Calculated properties

ordered Ti0.5Hf0.5Ga0.5Al0.5 in Pmmm was studied in HISS, where its volume equals 17.1 Å³/atom.
KBrF2 in P63/mmc was studied in GGA-PBEsol, where its hole mass (harmonic mean over directions) equals 2.150 m_e, its elastic constant C11 equals 24.36 GPa, its elastic constant C12 equals 12.43 GPa, its elastic constant C13 equals 15.86 GPa and its elastic constant C33 equals 33.57 GPa.
Experimentally, unstrained ZrO2 (P42/nmc) has a volume of 11.16 Å³/atom (diffraction). Within MS-B86bl, tetragonal ZrO2 (uniaxially strained by -1% along [001]) is found to have a volume of 11.5 Å³/atom.
ordered ZnS0.4Te0.6 in Imm2 was studied in PBEsol+D3(BJ) (remark: doubtful: it includes the strain energy of another functional's geometry), where its formation energy equals -0.49 eV/atom.
ScLaCuGa in F-43m was studied in PET-MAD-S 1.6 (machine-learned potential), where its elastic constant C11 equals 77.40 GPa, its elastic constant C12 equals 52.38 GPa and its elastic constant C44 equals -30.70 GPa.
InAuI2 in C2/m (+0.5% uniaxial strain along [100]) was studied in MACE-MPA-0 (machine-learned potential), where its energy relative to the unstrained cell equals 0.011 meV/atom and its uniaxial stress, positive in tension equals 0.017 GPa.
Within GGA-PBEsol, BaSrCa2Pt in P4/mmm is found to have a resistivity times mean free path, ρλ (in the basal plane) of 25.12 10⁻¹⁶ Ω m², a resistivity times mean free path, ρλ (along c) of 30.30 10⁻¹⁶ Ω m², a Poisson's ratio (Hill average) of 0.280, a longitudinal speed of sound in a polycrystal of 3.249 km/s, a transverse speed of sound in a polycrystal of 1.795 km/s and an elastic Debye temperature of 176.1 K.
Within MACE-MPA-0 (machine-learned potential), NaCuHgSnS4 in I-4 is found to have a shear modulus (Hill average) of 14.34 GPa, a Young's modulus (Hill average) of 38.83 GPa, an elastic constant C11 of 57.41 GPa, an elastic constant C12 of 41.07 GPa, an elastic constant C13 of 37.62 GPa and an elastic constant C33 of 51.87 GPa.
LiLaS2 in R-3m was studied in GGA-PBEsol, where its calculated smallest direct gap equals 2.595 eV.
Sc2GeC in R3m was studied in MACE-MPA-0 (machine-learned potential), where its lowest optical phonon at the zone centre (negative if imaginary) equals 89.08 cm⁻¹.
Cs3CuF6 in P-1 was studied in GGA-PBEsol, where its formation energy equals -2.29 eV/atom.
ordered In0.4Ga0.6P0.8Sb0.2 in Cm was studied in LDA, where its mean electron effective mass equals 0.05 m_e.